First-principles data

Calculations on TaZn$_{7}$ in #225 (+1.5% strain applied along the [111] axis) with OFR2 yield a volume of 14.7 Å³/atom.
With PET-OMAD-S (machine-learned potential), we obtain for Y5N in R-3m a volume of 25.4 Å³/atom.
Calculations on Sb4N6Se in Pnnm (at 2 GPa) with SevenNet-l3i5 (machine-learned potential) yield a volume of 15.6 Å³/atom.
Calculations on SrVO$_{3}$ in #11 with DFT-r2SCAN yield a volume of 15.1 Å³/atom. As measured, SrVO3 (Pm-3m) has a volume of 11.35 Å³/atom (diffraction).
With DFT-r2SCAN, we obtain for Rb$_{2}$LiAuH$_{6}$ in #139 (-1% strain applied along the [100] axis) a volume of 15.8 Å³/atom.
With DFT-PBEsol, we obtain for enargite Cu$_{3}$AsS$_{4}$ a volume of 17.8 Å³/atom. In experiments on it, the volume is 18.27 Å³/atom (diffraction).
With DFT-r2SCAN, we obtain for Sr$_{2}$Sc$_{2}$O$_{5}$ in #123 (under biaxial strain of -0.75% in the (100) plane) a volume of 14.3 Å³/atom.
Calculations on C$_{3}$H$_{5}$F$_{5}$NNb in #33 with r2SCAN+D3(BJ) yield a volume of 12.8 Å³/atom.
Calculations on InAl$_{3}$N$_{3}$As in #8 with WC yield a volume of 16.6 Å³/atom.
Calculations on Cs$_{6}$TeSO$_{8}$F$_{2}$ in #216 (under biaxial strain of +1.5% in the (111) plane) with DFT-PBEsol yield a volume of 24.6 Å³/atom.
Calculations on Ta$_{6}$Sn$_{2}$As in #189 with DFT-PBEsol yield a volume of 18.0 Å³/atom.
Calculations on Zn2Cd3S3Te2 in R3m with DFT-r2SCAN yield a volume of 26.6 Å³/atom.